First-principles data

InGa3N4 (space group Pm), -1% uniaxial strain along [010] by SCAN => calculated energy gap 1.24 eV; vs experiment: In0.25Ga0.75N (alloy, wurtzite, P63mc): band gap 2.71 eV (film, spectroscopic ellipsometry)